| Compound | Space group | Method | Remark | Result | experimental value |
|---|---|---|---|---|---|
| CrFeCoGe | F-43m, No. 216 | DFT (r2SCAN) | doubtful: the cells may be in different spin or electronic states, so their differences needn't come from the stated change | density 8.142 g/cm^3; average nearest-neighbor distance 2.512 Å; unit-cell parameter a 5.802 Å; Ge-site bond length averaged over the 8 nearest neighbours 2.512 Å | a = 5.77 Å (295 K, X-ray diffraction) |
| CaCl2 (calcium chloride) | P-3m1, No. 164 | r²SCAN+D3(BJ) | - | density 2.231 g/cm^3; average nearest-neighbor distance 2.742 Å; unit-cell parameter a 4.079 Å; Ca-site bond length averaged over the 6 nearest neighbours 2.742 Å | CaCl2 (hydrophilite, Pnnm): density = 2.15 g/cm³ |
| ScZrIr2 | Fm-3m | DFT (r2SCAN) | - | density 12.45 g/cm^3; average nearest-neighbor distance 2.825 Å; unit-cell parameter a 6.525 Å; Ir-site bond length averaged over the 8 nearest neighbours 2.825 Å | - |
| MgGeP2O8 | C2/m, No. 12 | hybrid DFT (HSE06) | - | density 3.763 g/cm^3; average nearest-neighbor distance 1.583 Å; unit-cell parameter a 7.702 Å; cell length b 5.124 Å; cell length c 6.418 Å; ∠(a, c) of the conventional cell 91.53 deg | - |